DFT results

AgYO₂ (P6₃/mmc)
functional: GGA-PBEsol
a: 3.488 Å
c lattice constant: 12.25 Å
density ρ: 5.887 g/cm³
mean nearest-neighbor separation: 2.090 Å
shortest Y nearest-neighbour distance: 2.262 Å
first-shell Y bond distance (max.): 2.262 Å

GaAlO3 (Cm), +1% biaxial strain in the (001) plane, other dimensions held
functional: GGA-PBE
orientationally averaged effective hole mass (harmonic average): 4.463 mₑ
energy difference ΔE with respect to the unstrained lattice: 2.257 meV/atom
average in-plane normal stress (+ tensile, − compressive): 3.868 GPa

GeSi₂N₄ (P2₁/m), +0.8% [001] uniaxial strain
functional: GGA-PBE
calculated lowest direct band-gap energy E_dir: 3.542 eV

B2 NiMn
functional: GGA-PBE
enthalpy of formation: -0.04 eV/atom

Pb₂TiHfO₆ (P4/mmm)
functional: r²SCAN
mean nearest-neighbor separation: 2.145 Å
a: 4.049 Å
c lattice constant: 8.017 Å

BaFCl (P4/nmm), +2.25% biaxial (001) strain at constant perpendicular cell length
functional: HSE06@PBE
calculated lowest direct band-gap energy E_dir: 6.921 eV

Ba₂InVO₆ (P4/mmm)
functional: LDA
N(E) within ~0.2 eV of E_F: 0.088 states/eV per atom

Si₂N₂O (Cmc2₁), +1.2% [010] uniaxial strain
functional: GGA-PBE
volume: 12.3 Å3/atom
experiment: unstrained Si2N2O (Cmc21): volume = 11.81 Å³/atom (diffraction)